First-principles data

Calculations on monoclinic AlCsTe2 [C2/c] with DFT-r2SCAN (remark: without LO-TO splitting) yield a highest optical phonon frequency at Γ of 359 cm⁻¹.
Calculations on orthorhombic AuLiNb [Cmme] (at 3 GPa) with PET-OMat-S (machine-learned potential) yield a frequency of the lowest Γ-point optical mode (negative values denote imaginary frequencies) of 35.58 cm⁻¹.
Calculations on MoSi2-type Ni2Ta with DFT-PBEsol yield a formation energy per atom of -0.35 eV per atom.
With DFT-PBEsol, we obtain for orthorhombic Cd4GaLa2SnZn2 [C222] a frequency of the lowest Γ-point optical mode (negative values denote imaginary frequencies) of -28.40 cm⁻¹.
Calculations on orthorhombic NbRbSe3 [Cmc21] (ε_biax = +2% in the (001) plane) with DFT-r2SCAN yield a V/N of 30.8 A^3/atom.
Calculations on tetragonal AlLiO4Si [I-4] with DFT-r2SCAN yield a mean phonon thermal conductivity κph at a temperature of 300 K of 14.10 W m-1 K-1, a κL (⊥ c, 300 K) of 13.14 W m-1 K-1, a lattice thermal conductivity parallel to c (300 K) of 16.03 W m-1 K-1 and an orientation-averaged phonon thermal conductivity at 300 K for isotopically pure material of 14.27 W m-1 K-1.
Calculations on Ga5AlAs2Sb4 [P3m1] with DFT-HSE06 yield a V/N of 27.0 A^3/atom.
With rVV10, we obtain for monoclinic Br2I2MnPb [C2/m] a V/N of 34.6 A^3/atom.
With Stillinger-Weber (force field), we obtain for rhombohedral ordered Cd0.2Zn0.8Se0.8Te0.2 [R3m] (at 1.5 GPa) a V/N of 24.2 A^3/atom.
With DFT-r2SCAN, we obtain for orthorhombic Pd2Pt [Cmcm] a frequency of the lowest Γ-point optical mode (negative values denote imaginary frequencies) of 104.8 cm⁻¹.
With DFT-PBEsol, we obtain for VTi3C2N2 [P4/mmm] a formation energy per atom of -1.32 eV per atom.
Calculations on rhombohedral AlInO3 [R3c] with DFT-r2SCAN yield a frequency of the lowest Γ-point optical mode (negative values denote imaginary frequencies) of 150.9 cm⁻¹, a mean phonon thermal conductivity κph at a temperature of 300 K of 12.65 W m-1 K-1, a κL (⊥ c, 300 K) of 12.43 W m-1 K-1, a lattice thermal conductivity parallel to c (300 K) of 13.08 W m-1 K-1 and an orientation-averaged phonon thermal conductivity at 300 K for isotopically pure material of 12.66 W m-1 K-1.
With DFT-HSE06, we obtain for scheelite-type ScVO4 [I41/a] (-1.5% biaxial strain in the (001) plane) a calculated bandgap energy of 4.03 eV. In experiments on unstrained ScVO4 (I41/amd), the optical gap is 3.49 eV (77 K, lowest band of the luminescence excitation spectrum).
Calculations on ScKF4 [P4/mmm] with DFT-PBEsol yield an εs of 16.8.
With DFT-PBEsol, we obtain for LaRh2PtB [P4/mmm] a resistivity ρ at 300 K of 17.7 μΩ-cm.
Calculations on tetragonal ordered Mg0.5Zn0.5Se [I-42d] with BEEF-vdW yield an effective mass of electrons of 0.16 m_e.
Calculations on Y2ScInN4 [P4/mmm] (-1.5% biaxial strain in the (001) plane) with vdW-DF3-opt1 yield a frequency of the lowest Γ-point optical mode (negative values denote imaginary frequencies) of -210.0 cm⁻¹.
Calculations on monoclinic Mg2Pt [C2/c] with HISS yield a mean density of states in a window of roughly ±0.2 eV centred on EF of 0.235 states/eV per atom.
With LDA (VWN), we obtain for post-perovskite CaO3Ru (remark: doubtful: a missing or small moment may come from starting with too little spin, or none) a mean density of states in a window of roughly ±0.4 eV centred on EF of 0.705 states/eV per atom.
With DFT-PBEsol, we obtain for tetragonal Ga6La [P4/mmm] a mean density of states in a window of roughly ±0.2 eV centred on EF of 0.200 states/eV per atom.
Calculations on orthorhombic AlBN2 [Pmn21] with DFT (LDA) yield a V/N of 7.8 A^3/atom.
Calculations on double perovskite Ba2O6WZn with DFT-PBEsol yield an arithmetic mean of the Voigt and Reuss shear moduli of 62.70 GPa, a modulus of elasticity (Hill average) of 164.2 GPa, an elastic stiffness coefficient c11 of 197.7 GPa, an elastic stiffness coefficient c12 of 116.1 GPa and an elastic stiffness coefficient c44 of 83.67 GPa.
With LAK, we obtain for Cu2O [Pn-3m] a calculated bandgap energy of 0.81 eV. Experimentally, it has a band gap of 2.2 eV (direct).
With DFT-HSE06, we obtain for rhombohedral BiCl6Fr [R-3] a calculated lowest direct band-gap energy E_dir of 2.257 eV.